Calculated properties

Task: estimate the PBE result for Li8SnWO8 (P-1).
Answer: average distance d_avg from Sn to the 4 nearest atoms 2.044 Å

Task: estimate the r²SCAN+rVV10 result for rhombohedral graphite (C) (R-3m).
Answer: cell volume per atom 9 Å³ per atom
Measurements on C (R-3m) find a volume of 8.74 Å³/atom (diffraction).

Task: estimate the PBEsol result for a (11-20) slab of WC-type tantalum(III) nitride (5.9 Å film).
Answer: nearest-neighbor distance averaged over all atoms 2.103 Å, geometric slab thickness excluding atomic radii 4.179 Å and separation of the closest pair of atoms 2.048 Å

Q: What does LAK give for a neutral tin vacancy (site 3 of 4) in Si3GeSn2 (P1) (24-atom cell, from the pure elements) (remark: doubtful: it includes the strain energy of another functional's geometry)?
A: The E_f is 2.0 eV.

Task: estimate the SevenNet-l3i5 (machine-learned potential) result for Li2Mg (Cmcm).
Answer: cell volume per atom 21 Å³ per atom

Q: What does RPBE give for a two-dimensional (2D) nanosheet of In6Se5S (Cm) (1 layer)?
A: The calculated E_g (direct) is 1.820 eV.

Q: What does r2SCAN give for KNi2Se2 (I4/mmm)?
A: The DOS within ~0.4 eV of E_F is 1.083 states/eV per atom.

Task: estimate the WC result for a (11-20) slab of Al2PAs (R3m) (9.9 Å film).
Answer: conduction band minimum below the vacuum level 4.8 eV

Task: estimate the r2SCAN result for a mercury substitutional on aluminum in 211 MAX phase vanadium aluminium carbide (1 in 8).
Answer: unit cell dimension a 2.899 Å, unit-cell edge length c 13.21 Å, mean dopant-site bond length (CN = 12) 2.846 Å and change in cell volume per atom 1.700 %

Task: estimate the PBEsol result for a (010) slab of Al2B3P5 (Cm) (5.1 Å film).
Answer: ionisation energy 5.1 eV

Task: estimate the vdW-DF result for a (001) slab of PdNi2 (C2/c) (8.4 Å film).
Answer: work function Φ 5.0 eV

Q: What does r2SCAN give for a (110) slab of beta-PdCu (6.4 Å film) (remark: doubtful: it includes the strain energy of another functional's geometry)?
A: The surface energy γ is 1.6 J m-2.

Task: estimate the PBEsol+D3 result for an indium substitutional on tin in Ca2SnGe (Amm2) (25% In).
Answer: DOS within ~0.4 eV of E_F 0.423 states/eV per atom

Task: estimate the PBE+D3(BJ) result for Cu substituting for Cd in CdCl2 (P-4m2) (1 in 8).
Answer: substitutional energy 2.2 eV

Task: estimate the PBEsol result for a slab cut parallel to the (010) plane of FeNiB2 (about 7 Å thick (on the ordered crystal's own axes), with Mn for the outermost Fe).
Answer: nearest-neighbor distance averaged over all atoms 1.922 Å, thickness between the outermost atoms 5.798 Å and nearest-neighbor distance between a substituted site and the rest of the film 2.072 Å

Q: What does r2SCAN give for a (010) slab of hafnium zirconate (Pmmn) (8.9 Å film)?
A: The conduction band minimum below the vacuum level is 1.8 eV.

Q: What does PBE give for the (0001) surface of β-Sn3N4 (P63/m) (5.2 Å film)?
A: The work function Φ is 5.7 eV.

Task: estimate the PBEsol result for muriate of potash.
Answer: orientationally averaged electronic relative permittivity ε_r,∞ 2.386, static refractive index n(0) averaged over directions 1.545 and birefringence Δn (n_e − n_o) 0.000
As measured, it has an electronic permittivity of 2.13 (NaCl structure, square of refractive index) and a refractive index of 1.4567 (rock-salt, single crystal, at 10018.4 nm, 288 K).

Task: estimate the MACE-MPA-0 (machine-learned potential) result for Fe5CoNi4 (P2/m).
Answer: ΔE_f 0.0 eV atom⁻¹

Q: What does PBE+D3(BJ) give for a two-dimensional (2D) nanosheet of ZrTiSe2Te2 (Pm) (1 layer)?
A: The cleaving energy is 0.5 J m-2.

Task: estimate the r2SCAN result for Si2GeSn (P3m1).
Answer: ΔE_f 0.1 eV atom⁻¹

Q: What does r²SCAN+D3(BJ)-ATM give for the (100) surface of Ga3PAs2 (Imm2) (6.0 Å film)?
A: The ionisation energy is 5.4 eV.

Task: estimate the LDA result for a two-dimensional (2D) nanosheet of chromium thiobromide (Pmmn) (2 layers).
Answer: ionisation energy 5.8 eV

Q: What does PBE give for titanium(III) nitride?
A: The DOS within ~0.4 eV of E_F is 0.423 states/eV per atom.